DFT results

Task: estimate the PBE+rVV10L result for a sheet of TaS2 (two layers, turned 180°, S over S).
Answer: work function 5.96 eV

Task: estimate the DFT-PBEsol result for NiPdAgSn (P4/mmm) (2:2 superlattice).
Answer: density 10.69 g/cm³, mean distance to the nearest neighbour 2.687 Å, lattice constant a 4.334 Å, lattice constant c 12.95 Å, mean distance from Ni to its 8 nearest neighbours 2.639 Å and mean distance from Pd to its 8 nearest neighbours 2.774 Å

Task: estimate the revPBE result for ordered PdGe₀.₅Si₀.₅ (Pmn2₁).
Answer: density of states within about 0.4 eV of the Fermi level 0.283 states/eV per atom

When TiSe2 (P-3m1) is measured, the volume is 21.60 Å³/atom (diffraction).
Task: estimate the PBE+D3(BJ) result for 1T-titanium diselenide.
Answer: volume 20.5 Å³ per atom

Task: estimate the PBE+D3(BJ) result for a 2D sheet of WSSe (two stacked monolayers, same orientation, sulfur over hollow sites).
Answer: lattice constant a 3.218 Å, mean distance to the nearest neighbour 2.454 Å, height between the outermost atoms 9.524 Å and spacing of the two layers' centres 6.261 Å

Q: What does PBEsol+D3(BJ) give for ordered Al₀.₅Ga₀.₅N (P-4m2) (4:4 superlattice)?
A: The calculated band gap is 2.57 eV.

Q: What does DFT-PBE give for Na₆ZnAlSn (C2/m) (2:2 superlattice)?
A: The volume is 28.6 Å³ per atom.

Task: estimate the DFT (LDA) result for KTlTeCl6 (R-3m) (2 + 2 superlattice).
Answer: hole mass (harmonic mean over directions) 1.958 m_e

Task: estimate the MACE-MPA-0 (machine-learned potential) result for Co₂NiPdSi₃Ge (Pm) (1:1 superlattice).
Answer: volume 12.9 Å³ per atom

Task: estimate the DFT-r2SCAN result for WAs (P6₃mc) (remark: doubtful: it includes the strain energy of another functional's geometry).
Answer: formation energy 0.50 eV per atom

Q: What does revTPSS give for Li₂AgBi (F-43m)?
A: The calculated band gap is 0.00 eV.

Task: estimate the PBE+D3(BJ) result for a 2D sheet of ordered In₀.₅Ga₀.₅S₀.₅Se₀.₅ (bilayer, parallel stacking, Se over Ga).
Answer: lattice constant a 3.801 Å, mean distance to the nearest neighbour 2.513 Å, height between the outermost atoms 13.13 Å and spacing of the two layers' centres 8.086 Å

Q: What does PET-MAD-S 1.6 (machine-learned potential) give for ordered Hf₀.₂₅Zr₀.₂₅Ti₀.₅Si₀.₅Ge₀.₅ (Pm) (1:1 superlattice)?
A: The formation energy is -0.77 eV per atom.

Task: estimate the DFT-PBEsol result for Co₆NiPd (Pmn2₁) (2:2 superlattice).
Answer: formation energy 0.05 eV per atom

In experiments on LaAlO3 (perovskite, R-3c), the band gap is 5.6 eV.
Q: What does DFT (LDA) give for cubic LAO?
A: The calculated band gap is 3.43 eV.

Experiment gives Li (bcc, Im-3m) a band gap of 0 eV (a metal, no gap).
Q: What does DFT-PBEsol give for face-centered cubic lithium metal?
A: The calculated band gap is 0.00 eV.

Task: estimate the DFT-PBEsol result for TiMo₂RuC₂ (Imm2).
Answer: formation energy -0.22 eV per atom

Task: estimate the PBE+D3(BJ) result for a 2D sheet of zirconium nitride bromide (180°-twisted bilayer, Br-on-N stacking).
Answer: electron affinity 4.61 eV

Task: estimate the vdW-DF-cx result for a 2D sheet of MnBi₂Te₄ (bilayer, parallel stacking, Te above subsurface Te).
Answer: ionization energy 4.52 eV

Task: estimate the PET-MAD-S 1.6 (machine-learned potential) result for InGaPBi (P3m1).
Answer: bulk modulus 45 GPa

Task: estimate the PET-OMat-S (machine-learned potential) result for TaMoN₂ (P-6m2).
Answer: bulk modulus 354 GPa

Task: estimate the DFT-HSE06 result for a 2D sheet of ScSbTe₃ (2L, θ = 180°, Te atop Te) (remark: doubtful: the step to a band edge, which was taken from another method's bands, may not hold here).
Answer: ionization energy 3.71 eV

Q: What does DFT-r2SCAN give for a 2D sheet of molybdenum ditelluride (bilayer, parallel stacking, Te over Te)?
A: The electron affinity is 3.84 eV.

Q: What does AM05 give for SrCaScReO6 (F-43m) (1 + 1 superlattice) (remark: doubtful)?
A: The largest spin moment on one atom is 0.000 μB.